Simulation summary

hexagonal ZnTe in P63mc, No. 186 by LDA => cell volume per atom 26.6 Å³ per atom; vs experiment: volume 27.59 Å³/atom (diffraction)
DyMn2O6 in P-31m, No. 162 by r2SCAN => cell volume per atom 11.0 Å³ per atom
ordered Sc0.5Al0.5N in P4/nmm, No. 129 by PBEsol => cell volume per atom 9.9 Å³ per atom
Ca2ScTaO6 in I4/m, No. 87 by AM05 => cell volume per atom 12.3 Å³ per atom
LiO in P42/mnm, No. 136, at 10 GPa by MACE-MPA-0+D3(BJ) (machine-learned potential) => cell volume per atom 8.2 Å³ per atom; vs experiment: LiO (P63/mmc) at ambient pressure: volume 8.47 Å³/atom (diffraction)
CaRu2GeP in I4mm, No. 107 by PBEsol => cell volume per atom 16.6 Å³ per atom
FeB-type HfB in Pnma, No. 62 by optB88-vdW => cell volume per atom 13.0 Å³ per atom
InSbS3 in Cmc21, No. 36 by optB86b-vdW => cell volume per atom 23.8 Å³ per atom